According to PET-OMAD-S (machine-learned potential), In5AlN6 in R3 (-3.6% equibiaxial strain in (0001)) has a strain-induced change in total energy of 33.50 meV atom⁻¹ and a mean in-plane normal stress in the tension-positive convention of -10.60 GPa. According to DFT (PBE), hexagonal K3Sb has a C33 of 26.93 GPa, a C44 of 4.55 GPa, a Poisson's ratio (Voigt–Reuss–Hill average) of 0.277, a polycrystalline P-wave velocity of 3.002 km s⁻¹, a polycrystalline transverse sound velocity of 1.666 km s⁻¹ and an elastic Debye temperature θD of 156.3 K. According to PBE+D3(BJ), Sn3ZnO4 in Pmm2 has a maximum distance from O to its first-shell neighbors of 2.246 Å. At the DFT (PBEsol) level, RuCoSi2 in P4/mmm shows a volume of 11.4 Å³/atom. At the DFT (LDA) level, VSeTe in P3m1 shows a density of states within about 0.4 eV of the Fermi energy of 0.749 states/eV per atom, a spin polarization P close to the Fermi level of -15.68 % and a max. atomic spin moment ms of 0.673 Bohr magnetons. According to DFT (PBE), InGa2N3 in R3 (-1.2% equibiaxial strain in (0001)) has a cell length a of 5.717 Å, a c-axis length of 16.42 Å, a theoretical density of 6.352 g/cm^3, an average nearest-neighbor distance of 1.988 Å, a d_min(Ga–first shell) of 1.930 Å and a maximum distance from Ga to its first-shell neighbors of 2.047 Å. According to DFT (PBE), Cd2SnZnO4 in Pmm2 has a cell length a of 3.580 Å, a b-axis lattice constant of 7.485 Å, a c-axis length of 4.869 Å, a theoretical density of 6.019 g/cm^3 and an average nearest-neighbor distance of 2.088 Å. At the AM05 level, ScNbO4 in Cmmm (shear strain of +2.4% between the [100] and [001] directions) shows a direction-averaged hole mass mh (harmonic mean) of 2.188 m₀, a strain-induced change in total energy of 2.552 meV atom⁻¹ and a shear stress of 2.842 GPa. At the AM05 level, La4SbAs3 in Pm-3m (remark: without LO-TO splitting) shows a maximum zone-center phonon frequency (no LO-TO splitting) of 162 cm⁻¹. At the PET-OMat-S (machine-learned potential) level, RhPt2Ni in P3m1 (remark: without LO-TO splitting) shows a maximum zone-center phonon frequency (no LO-TO splitting) of 249 cm⁻¹. According to optB88-vdW, C15 ZrZn2 (-2% [001] uniaxial strain) has a volume of 16.3 Å³/atom. In experiments on unstrained ZrZn2 (Fd-3m), the volume is 16.86 Å³/atom (diffraction). At the DFT (LDA) level, VPtS4 in P2/m (0.5 GPa) shows a density of states within about 0.2 eV of the Fermi energy of 0.440 states/eV per atom, a spin polarization P close to the Fermi level of 70.36 % and a max. atomic spin moment ms of 0.944 Bohr magnetons. At the DFT (PBEsol) level, Tl3VSe4 in I-43m shows a cell length a of 7.648 Å, a theoretical density of 7.274 g/cm^3, an average nearest-neighbor distance of 2.593 Å, a d_min(Se–first shell) of 2.274 Å and a maximum distance from Se to its first-shell neighbors of 2.274 Å. According to MACE-MPA-0+D3(BJ) (machine-learned potential), InGaAl2N4 in P-42m (2.5 GPa) has a minimum optical phonon frequency ω_min at the Γ point (imaginary modes negative) of 149.9 cm⁻¹. At the DFT (PBEsol) level, CaMg2PBi in P3m1 shows a theoretical density of 4.347 g/cm^3, an average nearest-neighbor distance of 2.754 Å, a cell length a of 4.471 Å, a c-axis length of 7.252 Å and an average nearest-neighbor distance at the 7-coordinate P site of 2.836 Å. At the LDA+U level, MnSiO3 in R-3 shows a calculated lowest direct bandgap of 4.066 eV.